First-principles data

| crystal | space group | system | measured | method | result |
|---|---|---|---|---|---|
| Cu4Ti3 | I4/mmm | -1.5% uniaxial deformation along [110] | unstrained Cu4Ti3 (I4/mmm): volume 13.86 Å³/atom (diffraction) | PBEsol | cell volume per atom 13.3 Å³/atom |
| Cs2NaCoC6N6 | Fm-3m | - | - | PBEsol+DMFT | maximum long-time d-shell magnetic moment in the paramagnetic phase 0.000 μB; maximum equal-time d-shell moment 1.255 μB |
| LiCd2InTe4 | I-42m | - | - | PBEsol+D3(BJ) | mh* (harmonic average over directions) 0.253 m_e |
| C10H8Br2Cl2N2Pt | P-1 | at p = 4 GPa | - | rVV10 | lowest optical phonon frequency at Γ (imaginary shown as negative) 53.32 cm-1 |